Computed values

compound  space group  system  method  result  expt.
AlO(OH)  R3m  -  r2SCAN+rVV10  volume 7.8 Å³ per atom  AlO(OH) (Pnma): volume = 7.37 Å³/atom (diffraction)
Hf$_2$SbTe  P$\bar{6}$m2  -  isotropic Eliashberg theory in PBEsol  superconducting temperature by isotropic Eliashberg theory 0.7 K  -
Ba$_2$Zn$_3$I  R$\bar{3}$m  -  r2SCAN+rVV10  net magnetic moment 0.00 μB per atom  -
Re$_2$OsSi$_2$  I4/mmm  -  anisotropic Eliashberg theory in r2SCAN  superconducting temperature by anisotropic Eliashberg theory in r2SCAN 0.6 K  -
Sr$_2$Mg$_2$AuP$_3$  P6$_3$/mmc  -  r2SCAN  computed band gap 0.00 eV  -
Ca$_3$Pd$_2$Zn$_4$Ga$_5$  Immm  -  PBEsol, quasi-harmonic to first order  mean linear thermal expansion at 300 K by PBEsol 19.7 10⁻⁶/K; mean Grüneisen parameter at 300 K by PBEsol 1.87; thermal pressure coefficient at 300 K by PBEsol 4.22 MPa/K  -
NaH  P6$_3$/mmc  -  rev-vdW-DF2  formation energy -0.23 eV per atom  NaH (rock-salt, Fm-3m): formation enthalpy = -56.3 kJ/mol (298 K)
GeSeS  I2$_1$2$_1$2$_1$  -  HSE06  computed band gap 2.99 eV  -
sulvanite-type Cu$_3$TaSe$_4$  -  temperature: 600, doping: 20  a constant relaxation time in r2SCAN with spin-orbit coupling  Seebeck coefficient with 10²⁰ electrons per cm³ at 600 K from the bands alone -309 μV/K; Seebeck coefficient with 10²⁰ holes per cm³ at 600 K from the bands alone 284 μV/K  -
Rb$_2$HfI$_6$  P$\bar{3}$m1  -  r2SCAN+rVV10  density 4.93 g/cm³; energy above competing phases 28 meV/atom; cohesive energy 3.26 eV/atom  -
KCuSn$_4$Te$_5$  I$\bar{4}$  -  r2SCAN  electron mass in the lightest direction 0.13 mₑ; electron mass in the heaviest direction 0.65 mₑ; density-of-states mass of the electrons 1.67 mₑ; electrons' distance to the next band at their edge 0.20 eV; electrons' least distance to the next band, among the states near their edge 0.03 eV; hole mass in the lightest direction 0.15 mₑ  -
LiSr$_2$AgSb$_2$  P$\bar{6}$m2  -  r2SCAN+rVV10  density 5.29 g/cm³; energy above competing phases 7 meV/atom; cohesive energy 3.38 eV/atom  -